First-principles data

[r²SCAN+rVV10] RbVI₃ in P6₃/mmc: maximum local magnetic moment = 2.60 Bohr magnetons, magnetic polarization J = 0.00 T, energy advantage of parallel spin alignment over the best alternative arrangement = -88 meV per magnetic atom [observed: ordered moment = 1.4 μB (for V, extrapolated to 0 K)]
[r²SCAN+rVV10] TcBr₃ in C2/c: maximum local magnetic moment = 1.54 Bohr magnetons, magnetic polarization J = 0.23 T, energy advantage of parallel spin alignment over the best alternative arrangement = 16 meV per magnetic atom
[GGA-PBE] CrSBr in P42/mmc: maximum local magnetic moment = 2.71 Bohr magnetons, magnetic polarization J = 0.00 T, energy advantage of parallel spin alignment over the best alternative arrangement = -1 meV per magnetic atom [observed: CrSBr (Pmmn): ordered moment = 3.09 μB (for Cr, at 1.8 K, by neutron diffraction, on a powder); CrSBr (orthorhombic layered van der Waals, Pmmn): saturation moment per atom = 0.9167 μB (single crystal, in a saturating field, magnetization)]
[r²SCAN+U] La₂Cr₂O₅ in P4₂/m: maximum local magnetic moment = 2.84 Bohr magnetons, magnetic polarization J = 0.00 T, energy advantage of parallel spin alignment over the best alternative arrangement = -201 meV per magnetic atom
[r²SCAN] Cs15Mn2O3 in P-6: maximum local magnetic moment = 3.49 Bohr magnetons, magnetic polarization J = 0.00 T, Fermi-level spin polarization magnitude = 0.0 %, energy advantage of parallel spin alignment over the best alternative arrangement = -55 meV per magnetic atom
[r²SCAN] Fe4Mo2O13 in R-3 (remark: the magnetic order is undecided): maximum local magnetic moment = 3.68 Bohr magnetons, magnetic polarization J = 0.09 T, Fermi-level spin polarization magnitude = 100 %, energy advantage of parallel spin alignment over the best alternative arrangement = -130 meV per magnetic atom
[GGA-PBE] Gd₂O₃ in Pnma: maximum local magnetic moment = 6.77 Bohr magnetons, magnetic polarization J = 0.00 T, energy advantage of parallel spin alignment over the best alternative arrangement = -8 meV per magnetic atom
[r²SCAN] UOs₃B₂ in P6/mmm: maximum local magnetic moment = 1.49 Bohr magnetons, magnetic polarization J = 0.00 T, Fermi-level spin polarization magnitude = 0.0 %, energy advantage of parallel spin alignment over the best alternative arrangement = -16 meV per magnetic atom
[r²SCAN] LiCuMn2N2 in Pm: maximum local magnetic moment = 2.79 Bohr magnetons, magnetic polarization J = 0.00 T, Fermi-level spin polarization magnitude = 0.0 %
[r²SCAN+U+rVV10] RbFeCl₄ in P2₁/m (remark: the magnetic order is undecided): maximum local magnetic moment = 3.89 Bohr magnetons, magnetic polarization J = 0.00 T, energy advantage of parallel spin alignment over the best alternative arrangement = -0.2 meV per magnetic atom
[r²SCAN] CsGdCl₄ in P1̄: maximum local magnetic moment = 6.96 Bohr magnetons, magnetic polarization J = 0.43 T, energy advantage of parallel spin alignment over the best alternative arrangement = 0.0 meV per magnetic atom
[GGA-PBE] MnS3 in Pnnm: maximum local magnetic moment = 1.69 Bohr magnetons, magnetic polarization J = 0.00 T, Fermi-level spin polarization magnitude = 0.0 %, energy advantage of parallel spin alignment over the best alternative arrangement = -62 meV per magnetic atom
[r²SCAN] LiV₂F₆ in R3 (remark: the magnetic order is undecided): maximum local magnetic moment = 1.96 Bohr magnetons, magnetic polarization J = 0.56 T, Fermi-level spin polarization magnitude = 100 %, energy advantage of parallel spin alignment over the best alternative arrangement = 4 meV per magnetic atom
[GGA-PBE] wolframite NiWO₄: maximum local magnetic moment = 1.50 Bohr magnetons, magnetic polarization J = 0.00 T, energy advantage of parallel spin alignment over the best alternative arrangement = -30 meV per magnetic atom [observed: ordered moment = 2.25 μB (single crystal, for Ni, single-crystal neutron diffraction)]
[r²SCAN+U] KCoF4 in C2/m: maximum local magnetic moment = 3.07 Bohr magnetons, magnetic polarization J = 0.00 T, energy advantage of parallel spin alignment over the best alternative arrangement = -131.8 meV per magnetic atom
[r²SCAN+U+rVV10] BeCrCl₄ in I4/mcm: maximum local magnetic moment = 3.40 Bohr magnetons, magnetic polarization J = 0.00 T, energy advantage of parallel spin alignment over the best alternative arrangement = -3 meV per magnetic atom
[r²SCAN+U] CoMnO₂ in Pmc2₁: maximum local magnetic moment = 4.01 Bohr magnetons, magnetic polarization J = 0.46 T, energy advantage of parallel spin alignment over the best alternative arrangement = -111.3 meV per magnetic atom
[r²SCAN] Na₂Co₂O₅ in Ccc2: maximum local magnetic moment = 2.68 Bohr magnetons, magnetic polarization J = 0.00 T, energy advantage of parallel spin alignment over the best alternative arrangement = -574 meV per magnetic atom
[r²SCAN+U] CsKMnGa₄O₉ in Cm: maximum local magnetic moment = 2.65 Bohr magnetons, magnetic polarization J = 0.00 T, energy advantage of parallel spin alignment over the best alternative arrangement = -2.3 meV per magnetic atom
[HSE] Sr₂Co₂O₅ in Pmc2₁: maximum local magnetic moment = 2.92 Bohr magnetons, magnetic polarization J = 0.00 T [observed: SrCoO2.5 (Ima2): ordered moment = 3.12 μB (for Co, give or take 0.13, the larger of two, on the octahedral site, at 10 K, by neutron diffraction, on a powder)]
[r²SCAN+rVV10] Bi₂CuO₄ in C2/c: maximum local magnetic moment = 0.62 Bohr magnetons, magnetic polarization J = 0.00 T, energy advantage of parallel spin alignment over the best alternative arrangement = -11 meV per magnetic atom [observed: Bi2CuO4 (P4/ncc): ordered moment = 0.63 μB (for Cu, very low temperature)]
[r²SCAN] Co₃InSn₂ in P6/mmm: maximum local magnetic moment = 1.20 Bohr magnetons, magnetic polarization J = 0.00 T, Fermi-level spin polarization magnitude = 0.0 %, energy advantage of parallel spin alignment over the best alternative arrangement = -55.2 meV per magnetic atom
[r²SCAN] Cs₅CoCl₄F₄ in P4/mmm: maximum local magnetic moment = 2.98 Bohr magnetons, magnetic polarization J = 0.00 T, energy advantage of parallel spin alignment over the best alternative arrangement = -142 meV per magnetic atom
[r²SCAN+U] K₃CrO₄ in Fmm2: maximum local magnetic moment = 0.77 Bohr magnetons, magnetic polarization J = 0.00 T, energy advantage of parallel spin alignment over the best alternative arrangement = -1 meV per magnetic atom